| crystal | symmetry | system | functional | remark | ω_max(Γ) [cm-1] | measured |
|---|---|---|---|---|---|---|
| MgZn2 | No. 227 | on the lattice of MgCu2 | PBEsol | without LO-TO splitting | 358 | - |
| TiSnGe2O8 | Cmmm | - | PBEsol | without LO-TO splitting | 786 | - |
| Cd2ZnCl6 | - | nanosheet, +3.6% biaxial strain in its plane | LDA | without LO-TO splitting | 235 | - |
| HfSiO4 | C2 | - | PBEsol | without LO-TO splitting | 1146 | HfSiO4 (I41/amd): highest zone-centre phonon 1018 cm⁻¹ (Raman spectroscopy) |
| AlBNAs | No. 160 | -2.25% biaxial strain in the (0001) plane, other dimensions held | CHGNet 0.3.0 (machine-learned potential) | without LO-TO splitting | 565 | - |
| Ba2PbTiO6 | No. 225 | - | PBEsol | without LO-TO splitting | 722 | - |
| BC8 Si | - | at 3 GPa | r2SCAN | without LO-TO splitting | 484 | Si (diamond cubic, Fd-3m) at ambient pressure: highest zone-centre phonon 520 cm⁻¹ (single crystal, micro-Raman) |
| Cd5ZnS3Se3 | No. 156 | - | PBEsol | without LO-TO splitting | 314 | - |
| ZrHf2NbSi4 | No. 47 | - | MACE-MPA-0 (machine-learned potential) | without LO-TO splitting | 371 | - |
| rocksalt TiN | No. 225 | +1% uniaxial strain along [001], other dimensions held | r2SCAN | without LO-TO splitting | 518 | - |
| CuBiSCl2 | No. 63 | -3% uniaxial strain along [010], other dimensions held | PBE | without LO-TO splitting | 318 | - |
| InGaS3 | P63/mmc | - | MACE-MPA-0 (machine-learned potential) | without LO-TO splitting | 331 | - |
| EuCaBi | No. 139 | - | SevenNet-0 (machine-learned potential) | without LO-TO splitting | 139 | - |
| CuAlTi2O6 | No. 146 | -3% uniaxial strain along [1-100] | MACE-MPA-0+D3(BJ) (machine-learned potential) | without LO-TO splitting | 709 | - |
| LuAlO3 | No. 161 | on the lattice of InAlO3 | PBE | without LO-TO splitting | 692 | - |
| ordered MgS0.5Te0.5 | No. 156 | - | PBE | without LO-TO splitting | 335 | - |
| Al3Nb3N8 | R-3m | - | PET-OMAD-S (machine-learned potential) | without LO-TO splitting | 903 | - |
| wurtzite Si0.5Ge0.5 | No. 186 | -2.25% uniaxial strain along [1-100] | PW91 | without LO-TO splitting | 408 | Si0.5Ge0.5 (diamond-type random alloy, Fd-3m): highest zone-centre phonon 490 cm⁻¹ (film, 300 K, Raman scattering) |
| Ga2Sb2Se3Te3 | C2/m | - | MACE-MPA-0 (machine-learned potential) | without LO-TO splitting | 180 | - |
| Li2CrO4 | No. 63 | - | PBEsol | without LO-TO splitting | 957 | - |
| alpha-Zn3P2 | P42/nmc | - | PET-OMat-S (machine-learned potential) | without LO-TO splitting | 338 | highest zone-centre phonon 363 cm⁻¹ (single crystal, 295 K, polarised Raman scattering) |
| Mg6AuCu | No. 123 | - | EAM (force field) | without LO-TO splitting | 309 | - |
| Ca2AuGe | No. 38 | - | PET-OMat-S (machine-learned potential) | without LO-TO splitting | 200 | - |
| Pd3Ag3Sn2 | No. 25 | - | PET-MAD-S 1.6 (machine-learned potential) | without LO-TO splitting | 177 | - |